{"compound": "Ge2Bi3SbTe8", "space_group": "P1", "method": "r2SCAN+rVV10", "lattice parameter a [angstrom]": 4.312, "b lattice parameter [angstrom]": 7.484, "c-axis length [angstrom]": 14.17}
{"compound": "Pt5Ag", "space_group": "Cmmm", "system": "(0 1 0) slab, 11.8 Å thick layer", "method": "PET-OMAD-S (machine-learned potential)", "surface energy σ [J/m²]": 2.1}
{"compound": "MgPt2Ni", "space_group": "I4/mmm", "method": "SevenNet-l3i5 (machine-learned potential)", "mean atomic volume [Å3/atom]": 15}
{"compound": "Ruddlesden–Popper Sr4Cr3O10", "system": "N-for-O substitution (N_O) (site 2 of 4), with 5% nitrogen", "method": "r²SCAN", "remark": "not the ground state; doubtful", "spin polarization around the Fermi energy [%]": 99.92, "total spin moment per cell [Bohr magnetons]": 11}
{"compound": "Ru3Ga2Al", "space_group": "Cmmm", "method": "PET-OMAD-S (machine-learned potential)", "mean atomic volume [Å3/atom]": 13}
{"compound": "CsRbCa2As2", "space_group": "P4mm", "method": "r2SCAN+rVV10", "electron band mass [m_e]": 0.25}
{"compound": "tetragonal BaO2", "space_group": "I4/mmm", "method": "LDA", "mean atomic volume [Å3/atom]": 16, "measured": "volume 16.33 Å³/atom (diffraction)"}
{"compound": "MgZn2S2Te", "space_group": "Imm2", "system": "(1 0 0) slab, 8.0 Å thick layer", "method": "HSE06", "⟨dNN⟩ [angstrom]": 2.375, "distance between the top and bottom atomic planes of the slab [angstrom]": 6.639, "min. internuclear distance [angstrom]": 2.293}
{"compound": "Sr3Sc4O9", "space_group": "R3", "system": "Cd-for-Sc substitution (Cd_Sc) (site 2 of 4), 1 in every 8 substituted", "method": "r²SCAN", "ΔE_sub [eV]": 8.1}
{"compound": "SnPt3S4Se4", "space_group": "Cm", "system": "2D form, number of layers: 2", "method": "HSE06+D3(BJ)", "remark": "doubtful", "EA [eV]": 4.9}
{"compound": "Cs2CrF6", "system": "(110)-oriented film, about 13 Å thick, with hydrogen in place of the outermost fluorine", "method": "r²SCAN", "largest local magnetic moment (spin contribution) [Bohr magnetons]": 1.844}
{"compound": "Mo3B2", "space_group": "P4/mbm", "system": "Cr substituting for Mo (12-fold site), 1 in 18", "method": "r²SCAN", "D(E) averaged from about 0.4 eV below to about 0.4 eV above EF [states/eV per atom]": 0.504}
{"compound": "In5P2As2Sb", "space_group": "Cm", "system": "(0 1 0) slab, 8.6 Å thick layer", "method": "PBEsol", "theoretical band gap Eg [eV]": 1.0}
{"compound": "CaHfIr", "space_group": "P4/nmm", "system": "Ta substituting for Hf, 1 in 8", "method": "LDA", "D(E) averaged from about 0.4 eV below to about 0.4 eV above EF [states/eV per atom]": 0.875}
{"compound": "ordered Sn0.25Si0.25Ge0.5", "space_group": "Pmc2_1", "system": "Pb-for-Sn substitution (Pb_Sn) (site 1 of 2), 1 in every 8 substituted", "method": "HSE06", "ΔE_sub [eV]": 0.6}
{"compound": "Pt2AuZn6", "space_group": "C2/m", "system": "(0 0 1) slab, 15.7 Å thick layer", "method": "PBEsol", "D(E) averaged from about 0.2 eV below to about 0.2 eV above EF [states/eV per atom]": 0.243}
{"compound": "K2Ag2ZrTe4", "space_group": "C222", "method": "SCAN+rVV10", "E_form [eV/atom]": -0.8}
{"compound": "CsPbCO3F", "space_group": "P-6m2", "system": "Sn-for-Pb substitution (Sn_Pb), 1 in every 6 substituted", "method": "r²SCAN", "lattice parameter a [angstrom]": 5.408, "c-axis length [angstrom]": 4.971, "ΔV/V (per-atom volumes) [%]": -0.488}
{"compound": "SiO2", "space_group": "P2_1/c", "system": "Ga-for-Si substitution (Ga_Si) (site 3 of 4), 1 in every 16 substituted", "method": "rev-vdW-DF2", "remark": "doubtful: it includes the strain energy of another functional's geometry", "ΔE_sub [eV]": 5.8}
{"compound": "Nb2RhAu2", "space_group": "Immm", "system": "(0 0 1) slab, 14.3 Å thick layer", "method": "r²SCAN", "work function Φ [eV]": 4.9}
{"compound": "Pt2Ni3", "space_group": "I4/mmm", "system": "(1 1 0) slab, 3.8 Å thick layer", "method": "PBEsol+DMFT", "largest persistent d-electron local moment in the paramagnet [Bohr magnetons]": 0.667, "maximum short-time (τ = 0) d-shell moment [Bohr magnetons]": 1.061, "quasiparticle mass enhancement": 2.854}
{"compound": "La2Ru2Ir2As3P", "space_group": "C2", "method": "r²SCAN", "mean interatomic distance between arsenic and its 4 nearest neighbouring atoms [angstrom]": 2.444, "mean interatomic distance between phosphorus and its 4 nearest neighbouring atoms [angstrom]": 2.313}
{"compound": "TiMnGa4", "space_group": "P4/mmm", "system": "Hf-for-Ti substitution (Hf_Ti), 1 in every 4 substituted", "method": "PBEsol", "D(E) averaged from about 0.4 eV below to about 0.4 eV above EF [states/eV per atom]": 0.337}
{"compound": "LaIr2GeP", "space_group": "P4/nmm", "method": "PBEsol", "remark": "without LO-TO splitting", "top zone-centre optical mode [cm⁻¹]": 442}
{"compound": "OsBr4", "space_group": "Cmmm", "method": "rev-vdW-DF2", "largest local magnetic moment (spin contribution) [Bohr magnetons]": 1.203}
{"compound": "KCO2H", "space_group": "Cmcm", "method": "r²SCAN", "E_form [eV/atom]": -1.4, "measured": "formation enthalpy -679.7 kJ/mol (298.15 K, critically evaluated thermochemical data)"}
{"compound": "TiAl3", "space_group": "I4/mmm", "system": "Re-for-Ti substitution (Re_Ti) (site 1 of 2), with 25% rhenium", "method": "MS-B86bl", "D(E) averaged from about 0.4 eV below to about 0.4 eV above EF [states/eV per atom]": 0.446}
{"compound": "V3S5", "space_group": "P-1", "system": "W-for-vanadium substitution (W_V) (site 2 of 4), 1 in every 12 substituted", "method": "PET-OMat-S (machine-learned potential)", "ΔE_sub [eV]": 1.0}
{"compound": "SrBi2O6", "space_group": "P-31m", "method": "HSE06", "theoretical largest eigenvalue gap in the neighborhood of the Fermi level [eV]": 2.922, "theoretical energy gap between occupied and unoccupied states [eV]": 2.922, "measured": "optical gap 1.93 eV (diffuse reflectance)"}
{"compound": "RbCdBiBr5Cl", "space_group": "P1", "method": "TASK", "theoretical band gap Eg [eV]": 4.8}
{"compound": "Ti2MoGe6", "space_group": "C222", "system": "(0 0 1) slab, 20.1 Å thick layer", "method": "r²SCAN", "⟨dNN⟩ [angstrom]": 2.609, "distance between the top and bottom atomic planes of the slab [angstrom]": 18.09, "min. internuclear distance [angstrom]": 2.569}
{"compound": "Cd5HgO6", "space_group": "C2/m", "system": "Au substituting for Cd (site 2 of 3), 1 in 15", "method": "HSE06", "remark": "doubtful: it includes the strain energy of another functional's geometry", "ΔE_sub [eV]": 3.4}